First-principles data

| compound | symmetry | case | measured | method | result |
|---|---|---|---|---|---|
| ordered Sn2.5Ge0.5SiC | Cm | - | - | AM05 | ΔHf 0.52 eV/atom |
| rhombohedral indium(II) selenide | - | sheared by +1.5% between the [1-100] and [0001] axes | unstrained InSe (γ, R3m): band gap = 1.26 eV (single crystal, 300 K, direct) | LDA (VWN) | calculated energy gap 0.25 eV |
| La2Co2Al | Immm | - | - | DFT-r2SCAN | density of states within about 0.2 eV of the Fermi energy 0.749 states/eV per atom |
| Mg2LaHgP3 | P6_3/mmc | ε_[11-20] = -1.2%, uniaxial | - | DFT-PBEsol | average volume per atom 23.4 Å³/atom |
| NbRuP | F-43m | - | - | PET-OMat-S+D3(BJ) (machine-learned potential) | average volume per atom 16.3 Å³/atom |
| ordered Rb0.5K1.5ZnAsH | Pm | - | - | DFT-PBEsol | static dielectric constant κ 10.5 |
| rhombohedral perovskite potassium niobium oxide | - | +0.8% equibiaxial strain in (11-20) | unstrained KNbO3 (P4mm): volume = 12.98 Å³/atom (diffraction) | MS0 | average volume per atom 13.4 Å³/atom |
| BaAu2SiTe3Se | P1 | -1.6% uniaxial strain along [100] | - | evGW0@r2SCAN | calculated energy gap 1.59 eV |